Calculated properties

B1 AlN by Boltzmann equation in r²SCAN => off-diagonal fraction κ_OD/κ_L at 300 K (BTE, r2SCAN) 1.00 %, lattice thermal conductivity anisotropy ratio κ_max/κ_min at 300 K (BTE, r2SCAN) 1.00, 300 K lattice thermal conductivity (LTC) in the lowest-κ direction from r2SCAN Boltzmann transport calculations 75.43 W/m·K, mean relative spectral width of the phonon modes at 300 K from Boltzmann transport theory at the r²SCAN level 0.80 %, orientation-averaged phonon thermal conductivity at 300 K from r²SCAN Boltzmann transport calculations 75.43 W/m·K, mean phonon thermal conductivity κ_ph at 300 K and 20 nm grain size calculated with the r2SCAN functional 22.9 W/m·K; vs experiment: AlN (P63mc): thermal conductivity 285 W/(m K) (295 K)
chalcopyrite CuGaS2 (I-42d) by Boltzmann equation in r²SCAN => off-diagonal fraction κ_OD/κ_L at 300 K (BTE, r2SCAN) 1.52 %, lattice thermal conductivity anisotropy ratio κ_max/κ_min at 300 K (BTE, r2SCAN) 1.14, 300 K lattice thermal conductivity (LTC) in the lowest-κ direction from r2SCAN Boltzmann transport calculations 10.58 W/m·K, mean relative spectral width of the phonon modes at 300 K from Boltzmann transport theory at the r²SCAN level 2.77 %, r2SCAN direction-averaged lattice thermal conductivity κ_L at 300 K 11.1 W/m·K; vs experiment: thermal conductivity 9.3 W/(m K) (295 K)
O2SnZn (C2/m) by Boltzmann equation in r²SCAN => off-diagonal fraction κ_OD/κ_L at 300 K (BTE, r2SCAN) 16.35 %, lattice thermal conductivity anisotropy ratio κ_max/κ_min at 300 K (BTE, r2SCAN) 4.15, 300 K lattice thermal conductivity (LTC) in the lowest-κ direction from r2SCAN Boltzmann transport calculations 0.80 W/m·K, mean relative spectral width of the phonon modes at 300 K from Boltzmann transport theory at the r²SCAN level 4.50 %, orientation-averaged phonon thermal conductivity at 300 K from r²SCAN Boltzmann transport calculations 2.03 W/m·K
ScSe2 (C2/m) by Boltzmann equation in r²SCAN => off-diagonal fraction κ_OD/κ_L at 300 K (BTE, r2SCAN) 2.00 %, lattice thermal conductivity anisotropy ratio κ_max/κ_min at 300 K (BTE, r2SCAN) 2.73, 300 K lattice thermal conductivity (LTC) in the lowest-κ direction from r2SCAN Boltzmann transport calculations 2.80 W/m·K, mean relative spectral width of the phonon modes at 300 K from Boltzmann transport theory at the r²SCAN level 1.50 %, orientation-averaged phonon thermal conductivity at 300 K from r²SCAN Boltzmann transport calculations 5.76 W/m·K
BCuS2 (I-42d) by Boltzmann equation in r²SCAN => off-diagonal fraction κ_OD/κ_L at 300 K (BTE, r2SCAN) 1.93 %, lattice thermal conductivity anisotropy ratio κ_max/κ_min at 300 K (BTE, r2SCAN) 1.16, lattice thermal conductivity along the least conductive direction at 300 K (r2SCAN) 11.0 W/m·K, mean relative spectral width of the phonon modes at 300 K from Boltzmann transport theory at the r²SCAN level 1.60 %, orientation-averaged phonon thermal conductivity at 300 K from r²SCAN Boltzmann transport calculations 11.60 W/m·K
As5In7S3 (P3m1) by Boltzmann equation in r²SCAN+rVV10 => off-diagonal fraction κ_OD/κ_L at 300 K (BTE, r2SCAN) 6.54 %, mean relative spectral width of the phonon modes at 300 K from Boltzmann transport theory at the r²SCAN level 3.93 %
FeSi2 (Cmce) by Boltzmann equation in r²SCAN => off-diagonal fraction κ_OD/κ_L at 300 K (BTE, r2SCAN) 2.73 %, lattice thermal conductivity anisotropy ratio κ_max/κ_min at 300 K (BTE, r2SCAN) 1.02, 300 K lattice thermal conductivity (LTC) in the lowest-κ direction from r2SCAN Boltzmann transport calculations 26.59 W/m·K, mean relative spectral width of the phonon modes at 300 K from Boltzmann transport theory at the r²SCAN level 0.32 %, r2SCAN direction-averaged lattice thermal conductivity κ_L at 300 K 26.91 W/m·K; vs experiment: thermal conductivity 4 W/(m K) (300 K)
B3CuS3Se (C2/m) by Boltzmann equation in r²SCAN => off-diagonal fraction κ_OD/κ_L at 300 K (BTE, r2SCAN) 9.36 %, r2SCAN anisotropy ratio (max/min) of the lattice thermal conductivity κ_L at 300 K 4.6, lattice thermal conductivity along the least conductive direction at 300 K (r2SCAN) 1.20 W/m·K, mode-averaged phonon linewidth normalized by frequency at 300 K with the r2SCAN meta-GGA 4.4 %, orientation-averaged phonon thermal conductivity at 300 K from r²SCAN Boltzmann transport calculations 3.15 W/m·K